{"formula": "layered RhLiO2", "xc": "PET-OMat-S (machine-learned potential)", "remark": "without LO-TO splitting", "maximum zone-center phonon frequency (no LO-TO splitting) [cm⁻¹]": 494}
{"formula": "Ga2AlP2Sb", "sg": "Cm", "xc": "PET-OMat-S+D3(BJ) (machine-learned potential)", "remark": "without LO-TO splitting", "maximum zone-center phonon frequency (no LO-TO splitting) [cm⁻¹]": 433}
{"formula": "galena (PbS)", "sg": "Fm-3m", "xc": "PBEsol", "remark": "without LO-TO splitting", "maximum zone-center phonon frequency (no LO-TO splitting) [cm⁻¹]": 74, "experiment": "highest zone-centre phonon = 65.04 cm⁻¹ (300 K, zone-centre TO phonon)"}
{"formula": "rhombohedral Sb", "sg": "R-3m", "case": "+1% equibiaxial strain in (0001)", "xc": "PBEsol", "remark": "without LO-TO splitting", "maximum zone-center phonon frequency (no LO-TO splitting) [cm⁻¹]": 135, "experiment": "Sb (R-3m): highest zone-centre phonon = 150 cm⁻¹ (at room temperature, by Raman spectroscopy, on crystalline antimony of 99.999% purity)"}
{"formula": "rock-salt PbSe", "sg": "Fm-3m", "xc": "PBEsol", "remark": "without LO-TO splitting", "maximum zone-center phonon frequency (no LO-TO splitting) [cm⁻¹]": 51, "experiment": "zone-centre TO phonon = 44 cm⁻¹ (NaCl type, 77 K)"}
{"formula": "Ru2Ir intermetallic", "sg": "P-3m1", "xc": "PET-OMAD-S (machine-learned potential)", "remark": "without LO-TO splitting", "maximum zone-center phonon frequency (no LO-TO splitting) [cm⁻¹]": 235}
{"formula": "Ni3O", "sg": "P6322", "xc": "r2SCAN", "remark": "doubtful; without LO-TO splitting", "maximum zone-center phonon frequency (no LO-TO splitting) [cm⁻¹]": 308}
{"formula": "tetragonal Pt2Si", "case": "under 3 GPa", "xc": "RPBE", "remark": "without LO-TO splitting", "maximum zone-center phonon frequency (no LO-TO splitting) [cm⁻¹]": 326}
{"formula": "calcium magnesium nitride (CaMg2N2)", "sg": "P-3m1", "xc": "CHGNet 0.3.0+D3(BJ) (machine-learned potential)", "remark": "without LO-TO splitting", "maximum zone-center phonon frequency (no LO-TO splitting) [cm⁻¹]": 432}
{"formula": "CdZnS2", "sg": "P63mc", "xc": "PBEsol", "remark": "without LO-TO splitting", "maximum zone-center phonon frequency (no LO-TO splitting) [cm⁻¹]": 339}
{"formula": "β-AgLi", "sg": "Pm-3m", "case": "+2% biaxial strain parallel to (110), zero out-of-plane strain", "xc": "PBEsol", "remark": "without LO-TO splitting", "maximum zone-center phonon frequency (no LO-TO splitting) [cm⁻¹]": 331}
{"formula": "NbTi3N4", "sg": "P4/mmm", "xc": "r2SCAN", "remark": "without LO-TO splitting", "maximum zone-center phonon frequency (no LO-TO splitting) [cm⁻¹]": 593}
{"formula": "hcp Y", "sg": "P63/mmc", "xc": "PET-OMAD-S (machine-learned potential)", "remark": "without LO-TO splitting", "maximum zone-center phonon frequency (no LO-TO splitting) [cm⁻¹]": 122}
{"formula": "CoAl5", "sg": "P2/m", "xc": "MACE-MPA-0 (machine-learned potential)", "remark": "without LO-TO splitting", "maximum zone-center phonon frequency (no LO-TO splitting) [cm⁻¹]": 334}
{"formula": "HfMo2", "sg": "Fd-3m", "xc": "PBEsol", "remark": "without LO-TO splitting", "maximum zone-center phonon frequency (no LO-TO splitting) [cm⁻¹]": 346}
{"formula": "B2 MgAg", "sg": "Pm-3m", "case": "at 5 GPa", "xc": "LDA", "remark": "without LO-TO splitting", "maximum zone-center phonon frequency (no LO-TO splitting) [cm⁻¹]": 239}